DFT results

- BiFe2NbO6 (space group R3, #146): PBEsol+U+SOC largest on-site spin moment 3.747 μ_B, largest magnitude of the atomic orbital moment μL 0.005 μ_B
- FeKSe2 (space group C2/c, #15), (001) in-plane biaxial strain of -0.75%: AM05 largest on-site spin moment 2.958 μ_B [experiment: unstrained FeKSe2 (C2/c): ordered moment = 3 μB (powder, for Fe, neutron diffraction)]